DFT results

GaRh7 (Fm-3m) was studied in PBEsol, where its volume equals 13.5 Å³/atom. Within r2SCAN, β-Al2TiO5 (Cmcm) (-0.75% biaxial strain in the (100) plane) is found to have a volume of 10.1 Å³/atom. When unstrained TaTe4 (P4cc) is measured, the volume is 28.89 Å³/atom (diffraction). Within PET-OMAD-S (machine-learned potential), TaTe4 (P4/mcc) (-0.8% uniaxial strain along [001]) is found to have a volume of 28.6 Å³/atom. Within PET-OMat-S (machine-learned potential), AlIn3Sb3As (Pmm2) is found to have a volume of 32.9 Å³/atom. Within r2SCAN, In2GaN3 (Imm2) is found to have a volume of 14.1 Å³/atom. Ni2ZrZn (P4/mmm) was studied in HSE06, where its volume equals 14.2 Å³/atom. Within PBEsol, Sc2LaNSe2 (P-3m1) is found to have a volume of 18.4 Å³/atom. Within r2SCAN, ZrAgGe2 (P4/nmm) is found to have a volume of 18.1 Å³/atom. C6N6O3 (P63/m) (at 2 GPa) was studied in rVV10, where its volume equals 11.6 Å³/atom. Within HSE06, AlZnNi3Ca (P2/m) is found to have a volume of 15.0 Å³/atom. Within PET-OMat-S (machine-learned potential), Ca2AuZn2 (Immm) is found to have a volume of 23.1 Å³/atom. Within PET-MAD-S 1.6+D3(BJ) (machine-learned potential), AlIn2ScN4 (R3m) (+2% biaxial strain in the (0001) plane) is found to have a volume of 11.4 Å³/atom.